Ca1 N4 Nb2 in No. 62; r2SCAN; net spin moment: 0.00 μB/atom
Ca1 Ti63 in No. 42; PBEsol; ΔEf: 0.04 eV atom⁻¹
C3 Si1 V4(101̄2) surface in No. 194; r2SCAN; surface energy: 1.95 J/m^2
Cr1 O6 Sc1 Te1 in No. 150, neutral V_O, O-rich chemical potentials; r2SCAN+U; defect formation enthalpy ΔHf: 3.75 eV
Ag1 Al3 Sb2 Te2(001) surface in No. 115; r2SCAN (remark: may be polar); surface energy: 0.79 J/m^2
Cs1 In1 Te1 in No. 62; HSE06; calculated band gap: 1.47 eV
Ba1 F5 In1 in No. 14; r2SCAN; elongation of the equilibrium crystal shape: 1.52; equilibrium morphology flatness: 1.22; proportion of the equilibrium particle surface occupied by the dominant facet type: 30 %; weighted surface energy γ̄ (Wulff shape): 0.432 J/m^2; formation energy of a 5 nm nanoparticle: -3.372 eV atom⁻¹; sphericity of the Wulff shape: 0.87
K1 Li12 Na3 O16 Si4 in No. 87; r2SCAN; bulk modulus K: 77 GPa
B6 C1 in No. 166; r2SCAN; bulk modulus K: 221 GPa
Cd1 Gd2 Mg3 in No. 194; r2SCAN (remark: the magnetic order is undecided); site magnetic moment (max.): 7.70 μ_B; saturation magnetic polarisation Js: 1.29 T; magnitude of the spin polarization at the Fermi level: 39 %; FM stabilisation energy against the most favourable competing order: 2 meV per magnetic atom
Ta2V3Os in R-3m, (02-21) surface; r2SCAN; surface energy: 3.26 J/m^2
N3 Sc1 Y2 in No. 164; DD-RSH-CAM with spin-orbit coupling; calculated Eg^dir − Eg (DD-RSH-CAM): 0.62 eV
C1 Cu1 F3 O3 Se1 in No. 148; HSE06; calculated Eg^dir: 1.45 eV; calculated band gap with SOC: 1.26 eV
C1 Ce3 Ga1(110) surface in No. 221; r2SCAN (remark: perhaps lowered by a distortion); surface energy: 0.94 J/m^2
Gd2ZnTiO6 in P21/c; r2SCAN+U+rVV10; atomic volume: 11.6 A^3/atom
chromium oxybromide in No. 59; r2SCAN+U+rVV10; atomic volume: 17.4 A^3/atom [observed: volume 17.40 Å³/atom (diffraction)]